Bi2NiNb4 [I4/mcm, tetragonal] by r²SCAN => volume 19.9 Å³ per atom
Pd2CaO4 [I41/a, tetragonal] by r²SCAN => volume 12.1 Å³ per atom
Co8N [Fm-3m, cubic] by r²SCAN => volume 10.2 Å³ per atom
Ag2CrF8 [P-1] by r²SCAN => volume 12.7 Å³ per atom
AgMg3 [P63/mmc, hexagonal] by r²SCAN => volume 19.7 Å³ per atom
Ta3HfC2 [P3m1, trigonal] by r²SCAN => volume 14.3 Å³ per atom
SnLaCa2N [P4/mmm, tetragonal] by HSE06 => volume 24.5 Å³ per atom
ThAsSe [P4/nmm, tetragonal] by GGA-PBEsol => volume 23.4 Å³ per atom
Na2CdIn [F-43m] by r²SCAN => volume 24.0 Å³ per atom
PtZrSi [Pnma, orthorhombic] by r²SCAN => volume 16.4 Å³ per atom; vs experimental value: volume = 16.17 Å³/atom (295 K, diffraction)
Sn3Na [Pm-3m, cubic] by r²SCAN => volume 26.1 Å³ per atom
ZnCd2CaSe4 [I-42m, tetragonal] by r2SCAN+rVV10 => volume 28.1 Å³ per atom